[GGA-PBEsol] trigonal IrCo6 (No. 164): net magnetization = 1.38 μB per atom
[r²SCAN+D3(BJ)] monoclinic MnC2O6 (No. 14), ferromagnetic configuration: net magnetization = 0.33 μB per atom
[r²SCAN] orthorhombic NiCo5HfGe6 (No. 35) (remark: doubtful: the run may have ended in a false, metastable or unconverged electronic or spin state): net magnetization = 0.32 μB per atom
[GGA-PBEsol] orthorhombic Ni2PtCo3Fe2 (No. 47), biaxially strained by -1% in the (001) plane: net magnetization = 1.47 μB per atom
[AM05] NiAg3 (Pm-3m), on the lattice of PtAg3: net magnetization = 0.00 μB per atom
[GGA-PBE] orthorhombic NiCoFe2 (No. 63), constrained to the Fe2CoPd lattice: net magnetization = 2.03 μB per atom
[PW91] Hf2RuTiO8 (C222): net magnetization = 0.17 μB per atom
[rev-vdW-DF2] rhombohedral Mn3Te4 (No. 166): net magnetization = 0.54 μB per atom
[GGA-PBEsol] tetragonal Ti2Nd2O5Se (No. 123): net magnetization = 0.74 μB per atom
[GGA-PBE] rhombohedral PtNi (No. 166): net magnetization = 0.49 μB per atom; vs measured: Ni0.5Pt0.5 (alloy, Fm-3m): saturation moment per atom 0.22 μB (average moment per atom)
[GGA-PBEsol] cubic AgNi4Er (No. 216), biaxially strained by -1.5% in the (001) plane (remark: doubtful): net magnetization = 0.60 μB per atom
[PBE+U] monoclinic MnAgSi2O6 (No. 15): net magnetization = 0.40 μB per atom
[WC] MgCuZn2O4 (P3m1): net magnetization = 0.05 μB per atom
[LDA] Pd3Ni5 (P2/m): net magnetization = 0.54 μB per atom
[LDA] TiNbCo4 (F-43m), +1.2% biaxial strain in the (111) plane: net magnetization = 0.00 μB per atom
[GGA-PBE] trigonal Fe3Ni2Co (No. 156): net magnetization = 1.81 μB per atom
[LDA] orthorhombic Ni5Pd4Fe2Mn (No. 25), biaxially strained by +1% in the (001) plane: net magnetization = 1.16 μB per atom
[r²SCAN] cubic Cr4AlCuS8 (No. 216), biaxially strained by +1.5% in the (001) plane: net magnetization = 0.86 μB per atom
[PBE+U] monoclinic Mn2Rb2Cs2O5 (No. 15): net magnetization = 0.73 μB per atom
[PBE+U] hexagonal Al3Eu2CaGe3 (No. 194): net magnetization = 0.00 μB per atom
[LDA] Ni (nickel), +0.8% [001] uniaxial strain: net magnetization = 0.61 μB per atom; vs measured: unstrained Ni (Fm-3m): saturation moment per atom 0.6 μB (bulk)
[PBE+U] monoclinic H4MnO2BrCl (No. 8): net magnetization = 0.56 μB per atom
[GGA-PBEsol] hexagonal Ni6TiGe3Si3 (No. 187): net magnetization = 0.04 μB per atom
[WC] cubic PdNi3Mn4 (No. 229): net magnetization = 0.00 μB per atom